DFT results

When AgAl5 [C2/m] is calculated with PET-MAD-S 1.6 (machine-learned potential), the cell volume per atom is 16 Å^3/atom.
We ran PBE on tetragonal tin monophosphide and found that its cell volume per atom is 23 Å^3/atom.
We ran PBE on PdNi2 [P-3m1] and found that its cell volume per atom is 13 Å^3/atom.
As measured, SnAuSc (F-43m) has a volume of 22.04 Å³/atom (diffraction). We ran r2SCAN on MgAgAs-type SnAuSc and found that its cell volume per atom is 23 Å^3/atom.
When Zn2MgO3 [C2] is calculated with PBEsol, the cell volume per atom is 12 Å^3/atom.
We ran r2SCAN on Pb3SSe2 [Immm] and found that its cell volume per atom is 29 Å^3/atom.
Experiment gives AlSb (F-43m) a volume of 28.86 Å³/atom (diffraction). We ran r2SCAN on AlSb [F-43m] and found that its cell volume per atom is 30 Å^3/atom.
When TaAlPbBaO6 [F-43m] is calculated with r2SCAN, the cell volume per atom is 12 Å^3/atom.
We ran PBEsol on HgZn3S4 [P-43m] and found that its cell volume per atom is 21 Å^3/atom.
We ran MACE-MPA-0 (machine-learned potential) on FeB-type titanium monosilicide and found that its cell volume per atom is 15 Å^3/atom.
When Al2Cu3 [C2/m] is calculated with EAM (force field), the cell volume per atom is 13 Å^3/atom.
As measured, NiSi2 (Fm-3m) has a volume of 13.17 Å³/atom (diffraction). We ran MACE-MPA-0 (machine-learned potential) on NiSi2 [Fm-3m] and found that its cell volume per atom is 13 Å^3/atom.
When Sc4As3P [Pm-3m] is calculated with PBEsol, the cell volume per atom is 19 Å^3/atom.
We ran PBE on SnMg3Ge2Si2N8 [P1] and found that its cell volume per atom is 12 Å^3/atom.
When NiCu3 [Pm-3m] is calculated with PBEsol, the cell volume per atom is 11 Å^3/atom.
When TiGe3O8 [P3m1] is calculated with PBEsol, the cell volume per atom is 22 Å^3/atom.
When AlGaNAs [P3m1] is calculated with PBEsol, the cell volume per atom is 16 Å^3/atom.
We ran PBE+D3(BJ) on Ta2Se5 [Pmmn] and found that its cell volume per atom is 31 Å^3/atom.
We ran PBEsol on MoW2 [Fmmm] and found that its cell volume per atom is 16 Å^3/atom.
We ran rVV10 on yttrium monobromide [P-3m1] and found that its cell volume per atom is 31 Å^3/atom.
We ran rev-vdW-DF2 on zinc-blende gallium antimonide [F-43m] and found that its cell volume per atom is 29 Å^3/atom.
Experimentally, Si (Ia-3) has a volume of 18.26 Å³/atom (diffraction). When silicon-III is calculated with r2SCAN, the cell volume per atom is 18 Å^3/atom.
We ran PBE on TaTi3Si4 [Pmmm] and found that its cell volume per atom is 15 Å^3/atom.
When HZO [Pmmn] is calculated with PBEsol, the cell volume per atom is 11 Å^3/atom.